We ran r2SCAN on trigonal ZrHfN<sub>2</sub> (P-3m1) and found that its mean density of states in a window of roughly ±0.4 eV centred on E<sub>F</sub> is 0.247 states/eV per atom. We ran r2SCAN on monoclinic scandium aluminate (C2/m) and found that its theoretical energy band gap is 4.58 eV. When a sheet of orthorhombic GeS (Pnma) (2 layers) is calculated with HSE06@PBE, the theoretical energy band gap is 2.11 eV. In the lab, GeS (Pnma) shows a band gap of 1.6 eV (nanostructure, 60 layers, absorption edge). We ran r2SCAN on orthorhombic Co<sub>3</sub>Ir<sub>2</sub> (001) (Immm) (6.5 Å thick film) and found that its E<sub>vac</sub> − E<sub>F</sub> is 4.91 eV.